First-principles data

Formula, Space group, Case, Functional, Result, experiment
orthorhombic RuCo5, "Cmmm, No. 65", -, PET-OMat-S (machine-learned potential), formation energy from the elements 0.1 eV atom⁻¹, -
epsilon-In2S3, -, -, HSE, a-axis length 6.586 angstrom; lattice constant c 17.66 angstrom; mass density 4.892 g/cc; mean nearest-neighbour (NN) spacing 2.559 angstrom; shortest center-to-vertex distance in the In coordination polyhedron 2.559 angstrom; longest In–neighbour distance in the first coordination sphere 2.706 angstrom, "a = 6.561, c = 17.57 Å (diffraction); In2S3 (I41/amd): density = 4.63 g/cm³"
cubic RbHgBr3, "Pm-3m, No. 221", -, optB88-vdW, K0 31 GPa, -
tetragonal GeSn4S2Te3, "I4/mmm, No. 139", -, GGA-PBEsol, calculated E_gap 0.0 eV, -
In5Ga3P4As4, Cm, +0.5% biaxial strain in the (010) plane, GGA-PBEsol, mean atomic volume 25 Å³ per atom, -
orthorhombic V2O5, "Pbam, No. 55", shear strain of +1.5% between the [010] and [001] directions, DFT-LDA, calculated Eg (direct) 1.252 eV, "unstrained V2O5 (Pmmn): smallest direct gap = 2.3 eV (powder, diffuse reflectance)"
rhombohedral H4MnSb3NS6, "R3, No. 146", at the lattice parameters of H4MnAs3NS6, HISS, calculated E_gap 2.3 eV, -
tetragonal V3GeSi5, "I4mm, No. 107", at the lattice parameters of W3GeSi5, r²SCAN, mean nearest-neighbour (NN) spacing 2.579 angstrom; average V-site bond length (10 nearest neighbors) 2.628 angstrom, -
tetragonal Sr2ZnAg4Ga3, "P-4m2, No. 115", -, PET-OMAD-S (machine-learned potential), K0 61 GPa, -
orthorhombic SrRuS3, "Pnma, No. 62", -, MACE-MPA-0 (machine-learned potential), K0 75 GPa, -
monoclinic CuZnAlSe3, "Cm, No. 8", -, HSE, calculated E_gap 1.8 eV, -
cubic Cs2LiIrO6, "Fm-3m, No. 225", -, r²SCAN, mean atomic volume 15 Å³ per atom, -
Ge3Sc2Se3Te3, R3m, -, r2SCAN+rVV10, mean atomic volume 26 Å³ per atom, -
3R-WS2, -, shear strain of +1.5% between the [1-100] and [11-20] directions, r2SCAN+D3(BJ), directional harmonic mean hole mass ⟨1/mh*⟩⁻¹ 0.640 m₀; energy relative to the unstrained structure 1.255 meV/atom; shear stress 1.486 GPa, "WS2 (single layer, P63/mmc): hole mass = 0.4 m_e (monolayer, film, 110 K, ARPES)"
rhombohedral Y3C, "R-3m, No. 166", at 1.5 gigapascals, r²SCAN, volumetric change -2.569 %, -
monoclinic K2ThCu2S4, "C2/m, No. 12", -, HSE, a-axis length 14.57 angstrom; b 4.035 angstrom; lattice constant c 7.621 angstrom; mass density 4.460 g/cc; mean nearest-neighbour (NN) spacing 2.611 angstrom; β angle of the conventional unit cell 110.0 deg, "a = 14.522, b = 4.026, c = 7.566 Å (on the paper's own axes)"